First-principles data

1. MgBeZnSe3 (P3m1, trigonal), +3.6% shear, axes [1-100] and [0001]: HSE06 theoretical lowest direct bandgap 3.191 eV
2. Cs2KAlCl6 (Fm-3m, cubic): PBEsol+D3(BJ) theoretical lowest direct bandgap 4.578 eV
3. MgZnPbSnS4 (P2/m): r2SCAN (remark: doubtful: the gap is so narrow that the bands may be crossed or inverted) theoretical lowest direct bandgap 0.444 eV
4. Cu3NbSeTe3 (R3m, rhombohedral): r2SCAN theoretical lowest direct bandgap 1.631 eV
5. CsKYInCl6 (R3, rhombohedral): PBEsol theoretical lowest direct bandgap 3.324 eV
6. BaIrRhO6 (P312, trigonal), uniaxial [0001] strain of +1%: HISS+SOC (remark: doubtful) theoretical lowest direct bandgap 0.525 eV
7. Ba3SSe2 (C2/c, monoclinic), same cell size and shape as Pb3SSe2: PBEsol theoretical lowest direct bandgap 1.343 eV
8. Cs2Al2As2S (C2/m, monoclinic), 6 GPa: r2SCAN+SOC theoretical lowest direct bandgap 2.049 eV
9. CsHBrI (Pm, monoclinic): DD-RSH-CAM theoretical lowest direct bandgap 6.639 eV
10. Mg2Cd3S5 (R3m), +1.5% biaxial strain in the (0001) plane, other dimensions held: HSE06 theoretical lowest direct bandgap 2.631 eV
11. NaAgGa2Te4 (I-4, tetragonal), (001) in-plane biaxial strain of -0.75%: HSE06 theoretical lowest direct bandgap 1.643 eV, elastic strain energy 0.375 meV per atom, average in-plane stress (tensile positive) -0.248 GPa
12. Cu2ScAlSe4 (I-42m, tetragonal): evGW@r2SCAN theoretical lowest direct bandgap 2.823 eV
13. β-lead monoxide, (100) in-plane biaxial strain of +1%: MS-B86bl theoretical lowest direct bandgap 2.428 eV; vs expt.: unstrained PbO (P4/nmm): smallest direct gap 2.84 eV (300 K, optical absorption)
14. LaInO3 (P63/mmc): PBEsol0 theoretical lowest direct bandgap 4.537 eV
15. CaMg2Sb2 (P-3m1, trigonal): PBEsol theoretical lowest direct bandgap 1.368 eV
16. In2B3N5 (I-4m2, tetragonal): PBEsol theoretical lowest direct bandgap 0.571 eV
17. YTlSe2 (P63/mmc, hexagonal), (0001) in-plane biaxial strain of -1%: DD-PBE0 theoretical lowest direct bandgap 2.962 eV
18. selenium(IV) oxide (P42/mbc, tetragonal), (001) in-plane biaxial strain of -2%: HISS theoretical lowest direct bandgap 6.058 eV
19. GaAlB2Sb4 (Amm2): HSE06 theoretical lowest direct bandgap 0.558 eV
20. LiBa4AuC2O10 (I-42m, tetragonal): PBEsol theoretical lowest direct bandgap 2.296 eV
21. Tl3TeBr (C2/m, monoclinic), (100) biaxial strain, ε∥ = +3%, ε⊥ = 0: HSEsol theoretical lowest direct bandgap 1.112 eV
22. RbNaAg2Se2 (P-3m1, trigonal): WC theoretical lowest direct bandgap 0.238 eV
23. titanium orthosilicate (P63mc, hexagonal): HSE06 theoretical lowest direct bandgap 5.948 eV
24. Ag3ZrF7 (Cm, monoclinic), same cell size and shape as Ag3TiF7: HSE06 theoretical lowest direct bandgap 3.416 eV
25. ZrSiC2 (P3m1, trigonal), (0001) in-plane biaxial strain of +2.4%: HSE06 theoretical lowest direct bandgap 1.685 eV
26. SrThBr6 (R-3, rhombohedral), (0001) in-plane biaxial strain of +1%: HSE06 theoretical lowest direct bandgap 5.557 eV
27. Fr6Se2IBr (P-6m2, hexagonal), (0001) biaxial strain, ε∥ = +2%, ε⊥ = 0: DD-r2SCANH theoretical lowest direct bandgap 3.231 eV
28. GaAl2N3 (I-4m2, tetragonal), -4.5% strain along [001], no Poisson relaxation: HSE06 theoretical lowest direct bandgap 4.974 eV; vs expt.: GaAl2N3 (alloy, P63mc): band gap 4.87 eV (film, optical transmittance and reflectance)
29. CaZrHf2O7 (C2, monoclinic), (001) in-plane biaxial strain of +1%: revM06 theoretical lowest direct bandgap 7.832 eV
30. InAl3P4 (P3m1): HSE06 theoretical lowest direct bandgap 2.476 eV
31. Zn2ScGa3O8 (R-3m, rhombohedral), same cell size and shape as Zn2AlGa3O8: evGW0@r2SCAN theoretical lowest direct bandgap 5.446 eV
32. InGa5P3As3 (P3m1): HSE06 theoretical lowest direct bandgap 1.116 eV